{"formula": "Mg2O12Ta3Ti", "sg": "#35", "xc": "r2SCAN", "volume per atom [A^3/atom]": 11}
{"formula": "zvyagintsevite (PbPd3)", "expt.": "volume 16.16 Å³/atom (diffraction)", "xc": "r2SCAN", "volume per atom [A^3/atom]": 17}
{"formula": "CCaO3Sc3", "sg": "#123", "xc": "r2SCAN", "formation enthalpy [eV per atom]": -2.6}
{"formula": "C11H9O10", "sg": "#147", "xc": "r2SCAN+rVV10", "hole self-trapping energy [eV]": 0.07, "hole polaron level depth (ε_pol − E_VBM) [eV]": 0.50}
{"formula": "NC–Si–Si–H dimer with O inserted into the dimer bond", "xc": "VASP (PBE, half hole)", "Si 2p CLS (right atom) [eV]": 0.89}
{"formula": "LaN5Zr3", "sg": "#8", "xc": "r2SCAN", "formation enthalpy [eV per atom]": -1.7}
{"formula": "AcCuGe", "sg": "P63/mmc", "xc": "r2SCAN", "density [g/cc]": 8.38, "energy relative to competing phases [meV per atom]": -60, "cohesive energy per atom [eV per atom]": 4.44, "Fermi-level density of states [per eV per atom]": 0.19}
{"formula": "Ba2LaPt2", "sg": "#164", "xc": "LDA", "formation enthalpy [eV per atom]": -0.8}
{"formula": "LaRuSi3", "sg": "#107", "case": "(1 1 0) face", "xc": "r2SCAN", "electron work function [eV]": 4.2}
{"formula": "F6SnTl2", "sg": "#164", "xc": "r2SCAN", "formation enthalpy [eV per atom]": -2.5}
{"formula": "LuSi", "sg": "Pnma", "case": "(110) surface", "xc": "PBE", "electron work function [eV]": 3.5}
{"formula": "Sr3GeO5", "sg": "P4/ncc", "xc": "HSE06", "theoretical Eg^dir [eV]": 4.63}
{"formula": "Al2CoNd", "sg": "#63", "xc": "r2SCAN", "remark": "4f moments left out", "total magnetic moment per atom [μB per atom]": 0.0}
{"formula": "Cd2GePt3", "sg": "#166", "case": "(0001) face", "xc": "RPBE", "H adsorption energy (RPBE) [eV]": -0.13, "ΔE_ads(CH3) at the RPBE level [eV]": 0.76, "E_ads(H) − E_ads(CH3) (RPBE) [eV]": -0.89}
{"formula": "Zn- and Te-doped GaSb (N_Zn = 10^20.7 cm⁻³, N_Te = 10^19.7 cm⁻³, T_growth = 700 °C, anion share = 0.85)", "xc": "VASP (PBEsol)", "thermal ionisation energy of the acceptor [eV]": 0.0105, "log10 concentration at the solubility limit (at./cm³)": 20.81}
{"formula": "InNi6Sb", "sg": "#123", "xc": "r2SCAN", "remark": "the magnetic order is undecided", "total magnetic moment per atom [μB per atom]": 0.1}
{"formula": "AcBCNi", "sg": "#129", "xc": "r2SCAN", "total magnetic moment per atom [μB per atom]": 0.0}
{"formula": "SiC: 4H-SiC with 2 C and 1 O added, and 1 Si removed, in charge state −1, structure 91a68a", "xc": "Our DFT code (PBEsol)", "ΔE vs. initial structure [eV]": -15.28}
{"formula": "F6InSc", "sg": "#148", "case": "(01-12) face, against: GaAs", "xc": "r2SCAN+rVV10", "ionization energy calculated with the slab's functional [eV]": 11.11, "χ (same functional as the slab calculation) [eV]": 4.28}
{"formula": "Ag2O4Se", "sg": "#227", "xc": "PBEsol", "total magnetic moment per atom [μB per atom]": 0.0}
{"formula": "Zr on nitride planes Al·Al·Al·Al·Al·Ga·Ga·Ga·Ga·Ga on GaN at +0.5% strain, In in channel plane 3", "xc": "Our DFT code (LDA)", "remark": "planes in order from the GaN", "carrier density per unit area [10¹²/cm²]": 17.2, "mean value of the barrier height [eV]": 1.29, "smallest buckling amplitude among the nitride planes [Å]": 0.54, "depth of the 2DEG in the channel [Å]": 5.48, "subband splitting ΔE [eV]": 0.905}
{"formula": "CNb2Se2", "sg": "#166", "xc": "r2SCAN+rVV10", "density [g/cc]": 6.80, "cohesive energy per atom [eV per atom]": 6.21, "Fermi-level density of states [per eV per atom]": 0.149}
{"formula": "B3IrS3", "sg": "#36", "xc": "HSE06", "theoretical Eg^dir [eV]": 3.35}
{"formula": "CoSn2Ge", "sg": "Cmce", "xc": "r2SCAN", "maximum magnetic moment on an individual atom [Bohr magnetons]": 0.91, "μ_0M_s [T]": 0.00, "abs((N_↑ − N_↓)/(N_↑ + N_↓)) at EF [%]": 0.0, "ferromagnetic stabilization energy relative to the lowest competing magnetic order [meV per magnetic atom]": -23}
{"formula": "CsAcMo2O8", "sg": "I4/m", "xc": "r2SCAN", "density [g/cc]": 5.13, "energy relative to competing phases [meV per atom]": 6, "cohesive energy per atom [eV per atom]": 5.80}
{"formula": "CoFeGe2Lu", "sg": "#119", "xc": "r2SCAN", "total magnetic moment per atom [μB per atom]": 0.9}
{"formula": "Br3Pb", "sg": "#14", "xc": "HSE06", "theoretical Eg^dir [eV]": 2.78}
{"formula": "Ca3LiO6Sb", "sg": "#167", "xc": "r2SCAN", "theoretical Eg [eV]": 4.5}
{"formula": "CaHIO", "sg": "#62", "xc": "r2SCAN+rVV10", "volume per atom [A^3/atom]": 19}
{"formula": "CsTi3Bi5", "sg": "P6/mmm", "case": "(0001) surface, another cut", "xc": "PBE", "E_surf [J m⁻²]": 0.2}
{"formula": "Sm2Cu3Sn6", "sg": "I4mm", "case": "(001) surface", "xc": "RPBE", "Ea(H2(g) dissociative adsorption, RPBE) [eV]": 0.89, "DFT-RPBE energy of side-by-side H2 dissociation products [eV]": 0.87, "DFT-RPBE transition state energy for dissociative chemisorption of H2 [eV]": 0.89}
{"formula": "Cu3Mg4Sn4", "sg": "#115", "xc": "r2SCAN", "volume per atom [A^3/atom]": 21}